First-principles data

tetragonal Mg4NaBa3 (P4/mmm, #123) | r2SCAN | atomic volume 38.6 Å³ per atom
Ca2Ta2O7 (Fd-3m), -0.8% uniaxial strain along [111] | r2SCAN | atomic volume 12.9 Å³ per atom [lab value: unstrained Ca2Ta2O7 (Fd-3m): volume = 12.67 Å³/atom (diffraction)]
hexagonal ZnMn3C2 (P63/mmc, #194), spin polarization neglected | r2SCAN | atomic volume 9.9 Å³ per atom
triclinic Cd4ZnS4Se (P1, #1) | PBEsol | atomic volume 24.0 Å³ per atom